Within rev-vdW-DF2, an ultrathin sheet of β-CoH2O2 (3 layers) is found to have a z_max − z_min of the atomic positions of 13.33 Å and an average layer-to-layer distance of 4.623 Å.
gaspéite (CNiO3) was studied in GGA-PBEsol (remark: not the ground state), where its calculated bandgap equals 0.81 eV.
Al5PAs4 in Imm2 was studied in PET-OMat-S (machine-learned potential), where its lowest zone-centre optic mode frequency (negative when imaginary) equals 76.61 cm-1.
A neutral O vacancy (next to 1 O, 2 Si and 1 Sn) in SnGeSi2O8 in Cmmm (24-atom cell, from the pure elements) was studied in MACE-MPA-0 (machine-learned potential), where its defect formation enthalpy ΔH_f equals 3.84 eV.
Within PBE0@PBE, AlO3Y in R-3c is found to have a calculated bandgap of 7.71 eV.
Experiment gives N4Si3 (cubic spinel, Fd-3m) a band gap of 4.8 eV (powder, soft X-ray absorption and emission spectroscopy). β-N4Si3 was studied in HSE06 hybrid DFT, where its calculated direct band gap equals 5.966 eV.
Within GGA-PBE, a HfN3Ti2(10-10) slab in P-3m1 (5.4 Å film) is found to have a density of electronic states g(E) within roughly 0.2 eV on either side of the Fermi level of 0.537 states/eV per atom.
Hf on the Lu site in Al2LuO6Y in Imm2 (1 in 4) was studied in r2SCAN meta-GGA, where its calculated largest eigenvalue gap in the neighborhood of the Fermi level equals 4.885 eV and its calculated ε(lowest unoccupied) − ε(highest occupied) equals 0.000 eV.
The (100) surface of PdAuSn8 in C222 (9.9 Å film) was studied in DFT-LDA, where its workfunction equals 4.38 eV.
An ultrathin sheet of Ga2In4Se5Te in Cm (2 layers) was studied in PBE+D3(BJ), where its ionisation energy equals 5.46 eV.
Within GGA-PBE, a neutral C-on-Si antisite (site 2 of 4) in MoSi4C5 in P3m1 (40-atom cell) (remark: doubtful: the average over energy may be far from the value at the Fermi level itself, and can even change the other way) is found to have a density of electronic states g(E) within roughly 0.4 eV on either side of the Fermi level of 0.231 states/eV per atom.
Within rev-vdW-DF2, an IrPtSi2(100) slab in Pmn21 (5.3 Å film) is found to have a workfunction of 5.08 eV.
a Si2TiZr(100) slab in Pmn21 (7.5 Å film) was studied in r2SCAN meta-GGA, where its workfunction equals 3.70 eV.
Within r2SCAN meta-GGA, a C2GeSi2Sn(010) slab in Cm (6.9 Å film) is found to have an EA of 4.56 eV.
Within GGA-PBEsol, a BiSeTeTl(11-20) slab in R3m (6.6 Å film) is found to have a surface formation energy of 0.48 J m⁻².
In the lab, Cr2Te3 (P-31c) shows an ordered moment of 2.78 μB (for Cr, the largest of three Cr sites, by neutron scattering, on a single crystal). Cr2Te3 in R-3 was studied in DFT-LDA, where its spin polarization near the Fermi level equals 5.82 % and its maximum spin magnetic moment on a single atom equals 2.531 μB.